Simulation summary

| Compound | Space group | Case | Method | Calculated band gap E_g [eV] | lab value |
|---|---|---|---|---|---|
| SrSnS3 | Pnma | - | PBE0@PBE | 2.16 | - |
| GeSiO4 | I41md | - | PBE | 3.01 | - |
| epsilon-InSe | P-6m2 | - | HSE06@PBE | 0.87 | band gap 1.31 eV (4 K, near-band-edge photoluminescence peak) |
| MgZnO2 | P-4m2 | - | HSE06@PBE | 3.61 | Mg0.5Zn0.5O (alloy): band gap 4.5 eV (film, metastable solid solution) |
| Ge(0001) surface | P63/mmc | 12.4 Å film | r²SCAN+SOC | 0.00 | - |
| PdNiGeSi(010) surface | Pmc21 | 11.9 Å film | PBEsol | 0.00 | - |
| CuSnO2 | P4mm | - | PBE | 0.00 | - |
| NaCr2S4(110) surface | P2/m | 6.0 Å film | PBE | 0.00 | - |